{"formula": "AlB2-type holmium diboride", "xc": "HSEsol", "volume [Å³/atom]": 11.6, "experiment": "volume 11.85 Å³/atom (diffraction)"}
{"formula": "cubic Laves phase Fe2Gd", "xc": "AM05", "lattice constant a [Å]": 7.119, "experiment": "a = 7.393 Å (powder, energy-dispersive XRD at zero pressure)"}
{"formula": "Tl3CuNb2Se12", "sg": "P21/c", "case": "on the r2SCAN+rVV10 structure", "xc": "HSE06", "computed band gap [eV]": 1.68}
{"formula": "B19 PdTi", "sg": "Pmma", "xc": "LAK", "spin moment of Ti [μB]": 0.79}